Crystal & Symmetry & Theory & Result & measured \\
\hline
La3Nb2N6 & I4/mmm & PBE & atomic volume 15.3 Å³ per atom & volume 15.17 Å³/atom (155 K, diffraction) \\
RbAlTiO$_4$ & P6$_3$, #173 & r2SCAN & magnetic moment 0.00 Bohr magnetons per atom & - \\
VCr4GeB2 & I4/mcm & r2SCAN & theoretical density 6.87 g cm⁻³; formation energy with respect to competing phases 96 meV per atom; E$_{coh}$ 4.60 eV atom⁻¹; total DOS at the Fermi energy 0.60 per eV per atom & - \\
LiScGeO4 & Pnma & HSE06 & computed E$_g$ 5.96 eV & - \\
RbBiCu$_2$F$_8$ & I422, #97 & HSE06 & computed E$_g$ 4.72 eV & - \\
CsMoI$_4$ & R3m, #160 & r2SCAN+rVV10 & theoretical density 4.85 g cm⁻³; formation energy with respect to competing phases 34 meV per atom; E$_{coh}$ 2.94 eV atom⁻¹ & - \\
LiBe$_2$(BO$_3$)F$_2$ & C2, #5 & HSE06 & computed minimum direct band gap 8.14 eV & - \\
Si$_2$B$_2$O$_7$ & Cm, #8 & HSE06 & magnetic moment 0.00 Bohr magnetons per atom & - \\
MgNi$_2$Cl$_6$ & C2/m, #12 & r2SCAN+U & ΔE$_f$ -1.41 eV atom⁻¹ & - \\
NbCo$_3$Pt$_4$ & P4/mmm, #123 & r2SCAN & magnetic moment 0.74 Bohr magnetons per atom & - \\
Mn$_5$GeO$_8$ & C2, #5 & r2SCAN & theoretical density 5.06 g cm⁻³; formation energy with respect to competing phases 71 meV per atom; E$_{coh}$ 4.98 eV atom⁻¹; total DOS at the Fermi energy 0.12 per eV per atom & - \\
PbSnS$_3$ & C2/m, #12 & G0W0@r2SCAN (with r2SCAN's spin-orbit coupling added) & smallest direct bandgap in single-shot GW (G₀W₀) with spin–orbit effects 1.76 eV; computed difference between the direct and fundamental band gaps (G0W0+SOC) 0.04 eV & - \\
Sr$_2$OI$_2$ & Ibam, #72 & r2SCAN & theoretical density 4.60 g cm⁻³; formation energy with respect to competing phases -18 meV per atom; E$_{coh}$ 4.19 eV atom⁻¹ & - \\
NiCoF6 & P-1 & r2SCAN+U & theoretical density 4.25 g cm⁻³; formation energy with respect to competing phases 5 meV per atom & - \\
Y$_3$Ru$_2$Si$_3$ & Cmcm, #63 & r2SCAN & theoretical density 5.96 g cm⁻³; formation energy with respect to competing phases -7 meV per atom; E$_{coh}$ 5.78 eV atom⁻¹; total DOS at the Fermi energy 0.38 per eV per atom & - \\
Sr(SeH)Br & P6$_3$mc, #186 & r2SCAN+rVV10 & theoretical density 3.50 g cm⁻³; formation energy with respect to competing phases 77 meV per atom; E$_{coh}$ 3.54 eV atom⁻¹ & - \\
calcium diazide & Fddd, #70 & HSE06 & computed minimum direct band gap 4.77 eV & - \\
RaAc2S4 & I-42d & r2SCAN & computed E$_g$ 2.86 eV & - \\
SrCaNCl & P2$_1$/m, #11 & r2SCAN+rVV10 & ΔE$_f$ -1.81 eV atom⁻¹ & - \\
ScCuZnP$_2$ & P$\bar{3}$m1, #164 & r2SCAN & computed minimum direct band gap 0.90 eV & - \\
MnThI$_6$ & R3, #146 & r2SCAN+U & ΔE$_f$ -1.21 eV atom⁻¹ & - \\
BaY$_2$Se$_4$ & C2/m, #12 & HSEsol & atomic volume 31.8 Å³ per atom & - \\
Cs$_4$BSe$_2$I$_3$ & C2/m, #12 & r2SCAN & ΔE$_f$ -1.35 eV atom⁻¹ & - \\
ordered Cs$_{0.2}$K$_{0.8}$Br & Pmma, #51 & r2SCAN & magnetic moment 0.00 Bohr magnetons per atom & - \\